Q: What does GFN1-xTB (tight binding) give for CuAgZnBr₄ in P1, no. 1?
A: The computed band gap is 2.84 eV.

Q: What does sX-LDA give for NaBaVF₆ in P312, no. 149 (+1% biaxial strain in the (0001) plane, other dimensions held)?
A: The computed band gap is 5.19 eV.

Task: estimate the hybrid DFT (HSE06) result for Ba₂Bi₂O₇ in C2/m, no. 12 (-3.6% biaxial strain in the (010) plane).
Answer: computed band gap 2.60 eV

Task: estimate the PET-OMat-S (machine-learned potential) result for PbCd₂SSe₂ in Imm2, no. 44.
Answer: lowest optical phonon at the zone centre (negative if imaginary) 22.54 cm⁻¹

Task: estimate the DFT (PBEsol) result for FeO in P63mc (on the lattice of CoO).
Answer: spin polarisation near the Fermi level -26.03 %

Experimentally, NiAl (Pm-3m) has a shear modulus of 71.5 GPa (polycrystal, 295 K). Experimentally, NiAl (Pm-3m) has a Young's modulus of 183.1 GPa (ultrasonic pulse-echo).
Q: What does EAM (force field) give for nickel monoaluminide (NiAl) in R-3m, no. 166?
A: The shear modulus (Hill average) is 60.95 GPa, the Young's modulus (Hill average) is 161.1 GPa, the elastic constant C11 is 255.8 GPa, the elastic constant C12 is 107.6 GPa, the elastic constant C13 is 87.97 GPa and the elastic constant C33 is 275.3 GPa.

Q: What does hybrid DFT (HSE06) give for Ba₂IrO₆ in Fm-3m, no. 225 (+4.5% biaxial strain in the (110) plane, other dimensions held)?
A: The computed band gap is 0.00 eV.

Task: estimate the PBEsol+SOC result for UCuP₂ in P4/nmm, no. 129.
Answer: density of states within about 0.2 eV of the Fermi level 1.376 states/eV per atom, largest spin moment on one atom 1.491 μB and largest orbital moment on one atom, in size 1.734 μB

Q: What does DFT (PBEsol) give for Ni₂Se₃ in P2₁/m, no. 11?
A: The volume is 16.8 Å³ per atom.

Q: What does TM give for Zr2TiRh3 in Immm (remark: doubtful: it includes the strain energy of another functional's geometry)?
A: The formation energy is -0.78 eV per atom.

Task: estimate the DFT (LDA) result for Ba4SbTe2F in I4/mmm.
Answer: computed band gap 0.41 eV

Q: What does hybrid DFT (HSE06) give for CuZrP₂ in P4/nmm, no. 129?
A: The density of states within about 0.2 eV of the Fermi level is 0.260 states/eV per atom.

Task: estimate the PET-OMat-S (machine-learned potential) result for Fe₄CoIn₂ in R-3m, no. 166 (+1.5% uniaxial strain along [0001], other dimensions held).
Answer: energy relative to the unstrained cell 1.992 meV/atom and uniaxial stress, positive in tension 2.943 GPa

Task: estimate the DFT (LDA) result for MnMoP₂ in P6₃/mmc, no. 194.
Answer: density of states within about 0.2 eV of the Fermi level 0.570 states/eV per atom and largest spin moment on one atom 1.204 μB

Task: estimate the DFT (PBEsol) result for Ca3SeO6 in R-3.
Answer: computed smallest direct gap 3.144 eV

Q: What does rVV10 give for CTe2 in P42/mnm?
A: The hole mass (harmonic mean over directions) is 0.431 m_e.

Q: What does hybrid DFT (HSE06) give for LiAgGa₂Se₄ in I-4, no. 82?
A: The formation energy is -0.81 eV per atom.

Task: estimate the DFT (r2SCAN) result for InAlPAs in I4₁md, no. 109.
Answer: formation energy -0.18 eV per atom

Task: estimate the MEAM (force field) result for MnFeCo3Ni3 in Cccm.
Answer: transverse speed of sound in a polycrystal 3.087 km/s and elastic Debye temperature 459.3 K

Task: estimate the rev-vdW-DF2 result for chlorine (Cl) in Cmce, no. 64 (at 3 GPa) (remark: doubtful).
Answer: hole mass (harmonic mean over directions) 2.931 m_e

Task: estimate the HISS result for C₄H₅BrClN₃ in P-1, no. 2 (+1.5% biaxial strain in the (001) plane).
Answer: mean electron effective mass 3.11 electron masses

Q: What does DFT (PBEsol) give for Zr₂MoGe₆ in C222, no. 21?
A: The bulk modulus is 139 GPa.

Task: estimate the PET-OMat-S (machine-learned potential) result for CaScAl6 in P4/mmm (+1.5% biaxial strain in the (001) plane).
Answer: energy relative to the unstrained cell 3.819 meV/atom and mean in-plane stress, positive in tension 2.136 GPa

Q: What does rVV10 give for C₁₂Cl₈N₄S₂ in C2/m, no. 12?
A: The formation energy is 0.19 eV per atom.

Task: estimate the hybrid DFT (HSE06) result for NiCo₆In in P4/mmm, no. 123 (remark: doubtful: it includes the strain energy of another functional's geometry).
Answer: formation energy -0.04 eV per atom

Q: What does HSEsol give for LaAuZnSb2 in P3m1?
A: The computed band gap is 0.15 eV.

Task: estimate the PET-OMat-S+D3(BJ) (machine-learned potential) result for C₁₂H₁₈Cd₂Cl₄N₆Te₂ in P-1, no. 2.
Answer: lowest optical phonon at the zone centre (negative if imaginary) -75.80 cm⁻¹

Task: estimate the HSE12s result for TaMnSe₅ in P2₁/m, no. 11 (+0.75% uniaxial strain along [010]) (remark: not the ground state).
Answer: computed band gap 0.00 eV

Task: estimate the AM05 result for SrPdAl₃ in I4mm, no. 107.
Answer: formation energy -0.51 eV per atom

Q: What does DFT (LDA) give for Cs₃RbGa₄H₄ in Pm, no. 6?
A: The density of states within about 0.4 eV of the Fermi level is 0.257 states/eV per atom.

Task: estimate the GW (G0W0@HSE06) result for CSe in Pnma, no. 62 (at 0.5 GPa) (remark: doubtful: the result may owe much to the strain of another method's geometry).
Answer: median energy of the optical transitions 8.145 eV

Q: What does SevenNet-l3i5 (machine-learned potential) give for ordered Sn₀.₅Ge₀.₅Te in P4/mmm, no. 123?
A: The volume is 30.2 Å³ per atom.